Simulation summary

Formula & Symmetry & Case & Method & Result & measured \\
\hline
ferroelectric SrBi$_{2}$Nb$_{2}$O$_{9}$ & - & - & HSE06 & formation energy -2.32 eV per atom & - \\
B1 TiC & - & - & MACE-MPA-0 (a learned potential that was trained on PBE), at its own relaxed structure and not DFT's & volume 10.2 Å³ per atom & volume = 10.13 Å³/atom (diffraction) \\
YVO4 & I41/amd & on the r2SCAN structure & an optimally tuned hybrid with spin-orbit coupling & theoretical band gap 5.17 eV & band gap = 3.8 eV \\
1T-NiTe$_{2}$ & P-3m1 & - & rev-vdW-DF2 & volume 22.7 Å³ per atom & volume = 22.94 Å³/atom (diffraction) \\
triclinic CuWO4 & P-1 & - & revTPSS & bulk modulus 104 GPa & bulk modulus = 139 GPa (triclinic cuproscheelite, high-pressure powder x-ray diffraction) \\
K2S & Fm-3m & - & r2SCAN0 & lattice constant a 7.396 Å & a = 7.39 Å (fluorite, X-ray diffraction) \\
Pb$_{2}$O$_{3}$ & P2$_{1}$/c & - & revPBE & volume 16.9 Å³ per atom & volume = 15.28 Å³/atom (diffraction) \\
TmPO$_{4}$ & I4$_{1}$/amd & - & r2SCAN+D4 & highest phonon at Γ with LO-TO splitting 1200 cm⁻¹ & - \\